Simulation summary

Compound  Space group  Case  expt.  Functional  Result
MgCoTi₂O₆  R3  +1.2% [11̄00] uniaxial strain  -  DFT (PBE)  unit-cell parameter a 5.133 angstrom; lattice parameter c 13.96 angstrom; theoretical density 4.338 g/cm3; mean nearest-neighbour (NN) spacing 1.918 angstrom; minimum first-shell distance around O 1.878 angstrom; longest O bond length in the first coordination shell 2.208 angstrom
Ti₄Co₇Ge₆  Im3̄m  at 8 gigapascals  -  DFT (PBEsol)  unit-cell parameter a 7.465 angstrom; theoretical density 8.302 g/cm3; mean nearest-neighbour (NN) spacing 2.403 angstrom; minimum first-shell distance around Ti 2.639 angstrom; longest Ti bond length in the first coordination shell 2.679 angstrom; relative volume change -3.717 %
wurtzite-derived ZnSiN₂  -  -2% [001] uniaxial strain  ZnSiN2 (Pna21): a = 5.246, b = 6.28, c = 5.022 Å (powder XRD, on the paper's own axes)  DFT (PBEsol)  unit-cell parameter a 5.265 angstrom; unit-cell parameter b 6.276 angstrom; lattice parameter c 4.932 angstrom; theoretical density 4.951 g/cm3; mean nearest-neighbour (NN) spacing 1.813 angstrom; minimum first-shell distance around Zn 2.013 angstrom
In₆PAs₂Sb₃  P3m1  -  -  DFT (PBEsol)  unit-cell parameter a 4.433 angstrom; lattice parameter c 21.74 angstrom; theoretical density 5.542 g/cm3; mean nearest-neighbour (NN) spacing 2.682 angstrom